Within DFT (PBE), the Ga(Si) defect in HfMgO7Si2 (C2, monoclinic) (substitution level 1/6) is found to have a cell length a of 6.594 Å, a b-axis length of 8.553 Å, a c lattice constant of 4.806 Å, a doped-site bond distance d_avg, averaged over the 4 nearest neighbours of 1.864 Å and a volume change per atom of 1.774 %.
As measured, GeO2 (P3121) has a = 4.972, c = 5.648 Å (quartz type). Within DFT (PBE), quartz-type GeO2 is found to have a cell length a of 5.086 Å and a c lattice constant of 5.787 Å.
Within DFT (r2SCAN), the Cd(Sc) defect in Al3O6Sc (R3, rhombohedral) (substitution level 1/4) is found to have a cell length a of 4.929 Å, a c lattice constant of 13.26 Å, a doped-site bond distance d_avg, averaged over the 6 nearest neighbours of 2.226 Å and a volume change per atom of 0.915 %.
In the lab, C (P63/mmc) shows a = 2.52, c = 4.12 Å (diffraction). In the lab, C (phase not stated) shows a density of 3.51 g/cm³. Within DFT (r2SCAN), lonsdaleite (C) (P6_3/mmc, hexagonal) is found to have a cell length a of 2.503 Å, a c lattice constant of 4.169 Å, a ρ_calc of 3.526 g/cm³, an average nearest-neighbour interatomic distance of 1.537 Å and a minimum pair distance r_min (H atoms omitted) of 1.537 Å.
The La(Ba) defect (20-fold site) in orthorhombic Ba2O4Si (substitution level 1/8) was studied in DFT (PBEsol), where its cell length a equals 7.470 Å, its b-axis length equals 5.766 Å, its c lattice constant equals 10.21 Å, its d_avg (doped site to nearest atom) equals 2.421 Å and its volume change per atom equals -0.339 %.
The I(Se) defect (site 2 of 3) in ordered Hg0.5Zn0.5S0.5Se0.5 (P3m1, trigonal) (substitution level 1/9) was studied in DFT (PBEsol), where its cell length a equals 4.080 Å, its c lattice constant equals 20.37 Å, its doped-site bond distance d_avg, averaged over the 4 nearest neighbours equals 2.827 Å and its volume change per atom equals 2.616 %.
Within rev-vdW-DF2, the Cl(S) defect (next to 3 Ge and 3 Sc) in Ge2S5Sc2 (P-3m1, trigonal) (substitution level 1/20) (remark: doubtful: the cells may differ in a second way, such as a distortion that only some of them made, so their differences needn't come from the stated change) is found to have a cell length a of 3.747 Å, a c lattice constant of 15.56 Å, a doped-site bond distance d_avg, averaged over the 6 nearest neighbours of 2.874 Å and a volume change per atom of 1.714 %.
Within PBE+D3(BJ), ordered W0.5Mo0.5S1.5Se0.5 (Pm, monoclinic) is found to have a cell length a of 5.515 Å, a b-axis length of 3.188 Å, a c lattice constant of 6.375 Å, a ρ_calc of 7.036 g/cm³, an average nearest-neighbour interatomic distance of 2.422 Å and a conventional unit-cell parameter β of 106.7 degrees.
Within DFT (PBEsol), HfGeO4 (Cmmm) is found to have a cell length a of 6.500 Å, a b-axis length of 6.627 Å, a c lattice constant of 3.043 Å, a ρ_calc of 7.984 g/cm³, an average nearest-neighbour interatomic distance of 1.937 Å and an average distance between Hf and its 6 nearest neighbours of 2.056 Å.
Within PBE+D3(BJ), ordered ZrSe0.5Te1.5 (P3m1, trigonal) is found to have a cell length a of 3.814 Å and a c lattice constant of 13.39 Å.
CuPt-ordered Ga2AsSb (R3m) was studied in DFT (PBEsol), where its cell length a equals 4.177 Å and its c lattice constant equals 20.48 Å.
Within DFT (PBEsol), the Hg(Al) defect in AlAs3In2 (Cm, monoclinic) (substitution level 1/5) is found to have a cell length a of 7.293 Å, a b-axis length of 12.68 Å, a c lattice constant of 4.223 Å, a doped-site bond distance d_avg, averaged over the 4 nearest neighbours of 2.610 Å and a volume change per atom of 1.212 %.
The Zr(Nb) defect in Cr3Si-type AlNb3 (doped with 8.33% zirconium) was studied in DFT (r2SCAN), where its cell length a equals 5.210 Å, its doped-site bond distance d_avg, averaged over the 14 nearest neighbours equals 3.055 Å and its volume change per atom equals 1.762 %.
Within DFT (r2SCAN), As substituting for Si (next to 2 Si and 4 Ti) in HfTi3Si8 (C2) (1 in 24) is found to have a cell length a of 3.570 Å, a b-axis length of 13.91 Å, a c lattice constant of 7.166 Å, a doped-site bond distance d_avg, averaged over the 6 nearest neighbours of 2.546 Å and a volume change per atom of 0.700 %.
Experiment gives BaO2 (I4/mmm) a = 3.806, c = 6.841 Å (C11). tetragonal BaO2 (I4/mmm, tetragonal) was studied in DFT (PBEsol), where its cell length a equals 3.773 Å and its c lattice constant equals 6.752 Å.
ordered W0.25Mo0.75Se0.25Te1.75 (Pm, monoclinic) was studied in PBE+D3(BJ), where its cell length a equals 6.240 Å, its b-axis length equals 3.441 Å, its c lattice constant equals 13.22 Å, its ρ_calc equals 8.449 g/cm³, its average nearest-neighbour interatomic distance equals 2.702 Å and its conventional unit-cell parameter β equals 92.05 degrees.